Calculated properties

Within a Pourbaix diagram (r2SCAN+rVV10, with tabulated energies of ions and oxides), tetragonal Bi$_3$O$_2$Se$_3$ in I4/mmm is found to have a maximum fraction of atoms other than O and H dissolved or released as gas at pH 7 between −0.7 and 0.7 V of 50 %, a volume ratio of oxygen-containing solid products to the parent phase at its least stable potential between −0.7 and 0.7 V at pH 7 of 0.0 and a maximum Pourbaix decomposition energy at pH 7 from −0.7 to 0.7 V of 1.06 eV/atom. Within a Pourbaix diagram (r2SCAN, with tabulated energies of ions and oxides), Ag2ZnTe2 in P42/nmc is found to have a maximum fraction of atoms other than O and H dissolved or released as gas at pH 7 between −0.7 and 0.7 V of 60 %, a volume ratio of oxygen-containing solid products to the parent phase at its least stable potential between −0.7 and 0.7 V at pH 7 of 0.0 and a maximum Pourbaix decomposition energy at pH 7 from −0.7 to 0.7 V of 0.63 eV/atom. Within a Pourbaix diagram (r2SCAN+D4, with tabulated energies of ions and oxides), orthorhombic RhSbSe in Pca2$_1$ is found to have a maximum fraction of atoms other than O and H dissolved or released as gas at pH 7 between −0.7 and 0.7 V of 33 %, a volume ratio of oxygen-containing solid products to the parent phase at its least stable potential between −0.7 and 0.7 V at pH 7 of 1.1 and a maximum Pourbaix decomposition energy at pH 7 from −0.7 to 0.7 V of 0.36 eV/atom. kermesite (Sb2OS2) in P-1 was studied in a Pourbaix diagram (r2SCAN+rVV10, with tabulated energies of ions and oxides), where its maximum fraction of atoms other than O and H dissolved or released as gas at pH 7 between −0.7 and 0.7 V equals 100 %, its volume ratio of oxygen-containing solid products to the parent phase at its least stable potential between −0.7 and 0.7 V at pH 7 equals 0.0 and its maximum Pourbaix decomposition energy at pH 7 from −0.7 to 0.7 V equals 1.70 eV/atom. Within a Pourbaix diagram (r2SCAN+rVV10, with tabulated energies of ions and oxides), orthorhombic BaCdS$_2$ (barium cadmium sulfide) in Pnma is found to have a maximum fraction of atoms other than O and H dissolved or released as gas at pH 7 between −0.7 and 0.7 V of 100 %, a volume ratio of oxygen-containing solid products to the parent phase at its least stable potential between −0.7 and 0.7 V at pH 7 of 0.0 and a maximum Pourbaix decomposition energy at pH 7 from −0.7 to 0.7 V of 2.13 eV/atom. Within a Pourbaix diagram (r2SCAN+rVV10, with tabulated energies of ions and oxides), orthorhombic BiIrSe (bismuth iridium selenide) in Pmn2$_1$ is found to have a maximum fraction of atoms other than O and H dissolved or released as gas at pH 7 between −0.7 and 0.7 V of 33 %, a volume ratio of oxygen-containing solid products to the parent phase at its least stable potential between −0.7 and 0.7 V at pH 7 of 0.0 and a maximum Pourbaix decomposition energy at pH 7 from −0.7 to 0.7 V of 0.43 eV/atom. Within a Pourbaix diagram (r2SCAN+rVV10, with tabulated energies of ions and oxides), trigonal BiLaOSe$_2$ in P-3m1 is found to have a maximum fraction of atoms other than O and H dissolved or released as gas at pH 7 between −0.7 and 0.7 V of 75 %, a volume ratio of oxygen-containing solid products to the parent phase at its least stable potential between −0.7 and 0.7 V at pH 7 of 0.0 and a maximum Pourbaix decomposition energy at pH 7 from −0.7 to 0.7 V of 0.56 eV/atom. Within a Pourbaix diagram (r2SCAN+rVV10, with tabulated energies of ions and oxides), monoclinic La$_4$O$_4$Se$_3$ in C2/m is found to have a maximum fraction of atoms other than O and H dissolved or released as gas at pH 7 between −0.7 and 0.7 V of 100 %, a volume ratio of oxygen-containing solid products to the parent phase at its least stable potential between −0.7 and 0.7 V at pH 7 of 0.0 and a maximum Pourbaix decomposition energy at pH 7 from −0.7 to 0.7 V of 0.53 eV/atom. Within a Pourbaix diagram (r2SCAN+rVV10, with tabulated energies of ions and oxides), tetragonal NaLaSe$_4$ (sodium lanthanum selenide) in P4/nbm is found to have a maximum fraction of atoms other than O and H dissolved or released as gas at pH 7 between −0.7 and 0.7 V of 100 %, a volume ratio of oxygen-containing solid products to the parent phase at its least stable potential between −0.7 and 0.7 V at pH 7 of 0.0 and a maximum Pourbaix decomposition energy at pH 7 from −0.7 to 0.7 V of 0.97 eV/atom. cubic zinc telluride (ZnTe) in F-43m was studied in a Pourbaix diagram (r2SCAN, with tabulated energies of ions and oxides), where its maximum fraction of atoms other than O and H dissolved or released as gas at pH 7 between −0.7 and 0.7 V equals 100 %, its volume ratio of oxygen-containing solid products to the parent phase at its least stable potential between −0.7 and 0.7 V at pH 7 equals 0.0 and its maximum Pourbaix decomposition energy at pH 7 from −0.7 to 0.7 V equals 0.98 eV/atom.